First-principles data

Experimentally, Ga0.5In0.5P (alloy, F-43m) has a band gap of 1.9 eV (298 K, direct, random alloy (disordered Ga/In)).
Q: What does HSE06@PBE give for CuAu-ordered InGaP2?
A: The calculated smallest direct gap is 1.752 eV.

In experiments on ZrAg (P4/nmm), the volume is 19.85 Å³/atom (diffraction).
Q: What does r2SCAN give for γ-CuTi-type ZrAg?
A: The volume is 20.0 Å³/atom.

Task: estimate the PET-MAD-S 1.6 (machine-learned potential) result for HfNbC2 [P4/mmm].
Answer: lowest optical phonon at the zone centre (negative if imaginary) 161.1 cm⁻¹

Task: estimate the GFN1-xTB (tight binding) result for Cu4ICl3 [P-43m, No. 215].
Answer: longitudinal speed of sound in a polycrystal 4.146 km/s, transverse speed of sound in a polycrystal 1.787 km/s and elastic Debye temperature 211.7 K

Q: What does PET-OMAD-S+D3(BJ) (machine-learned potential) give for half-Heusler ScNiSb [F-43m, No. 216] (+1.5% biaxial strain in the (001) plane)?
A: The energy relative to the unstrained cell is 5.753 meV/atom and the mean in-plane stress, positive in tension is 3.403 GPa.

In experiments on InN (P63mc) at ambient pressure, the volume is 15.39 Å³/atom (diffraction).
Task: estimate the PBEsol result for InN (indium(III) nitride) (at 6 GPa).
Answer: volume 14.9 Å³/atom

Task: estimate the PBEsol result for BaSr3Te4 [Pm-3m, No. 221].
Answer: transverse speed of sound in a polycrystal 2.021 km/s and elastic Debye temperature 199.2 K

Experiment gives ZrB2 (P6/mmm) a volume of 10.18 Å³/atom (diffraction).
Q: What does MACE-MPA-0 (machine-learned potential) give for AlB2-type ZrB2 [P6/mmm]?
A: The volume is 10.4 Å³/atom.

Task: estimate the PBEsol0 result for HfNiGe [F-43m, No. 216] (on the lattice of TiNiGe).
Answer: calculated smallest direct gap 2.288 eV and largest spin moment on one atom 0.000 μB

Task: estimate the r2SCAN result for SiGe [P-3m1] (+3.6% uniaxial strain along [0001]).
Answer: calculated smallest direct gap 0.375 eV

Q: What does PBEsol give for CsCl-type MgY (+1.6% uniaxial strain along [110])?
A: The lowest optical phonon at the zone centre (negative if imaginary) is 222.5 cm⁻¹, the electron-phonon coupling constant λ is 0.506 and the electrons' mean free path at 300 K is 2.707 nm.

Task: estimate the PET-MAD-S 1.6 (machine-learned potential) result for Ti2ZrC3 [I4/mmm].
Answer: energy of formation -0.97 eV/atom

When unstrained Ir (Fm-3m) is measured, the resistivity is 4.7 μΩ cm (polycrystal, 273 K, handbook value) and the electron–phonon coupling constant is 0.34 (by McMillan's formula, from Tc and Debye temperature with mu* = 0.13). When unstrained Ir (fcc, Fm-3m) is measured, the resistivity is 4.7 μΩ cm.
Q: What does PBEsol give for Ir (iridium) (+2.4% uniaxial strain along [001])?
A: The resistivity from phonons at 300 K (in the basal plane) is 4.776 μΩ cm, the resistivity from phonons at 300 K (along c) is 4.569 μΩ cm, the electron-phonon coupling constant λ is 0.420 and the electrons' mean free path at 300 K is 8.452 nm.

As measured, Bi (R-3m) at ambient pressure has a volume of 35.38 Å³/atom (diffraction).
Q: What does PBEsol give for rhombohedral Bi [R-3m] (at 4 GPa)?
A: The volume is 31.8 Å³/atom.

As measured, unstrained NiSb (P63/mmc) has a volume of 17.22 Å³/atom (diffraction).
Q: What does PBEsol give for NiAs-type nickel antimonide (-3% uniaxial strain along [0001])?
A: The volume is 16.6 Å³/atom.

Q: What does PBEsol give for LiIn [Pm-3m, No. 221] (remark: doubtful)?
A: The electron-phonon coupling constant λ is 0.617.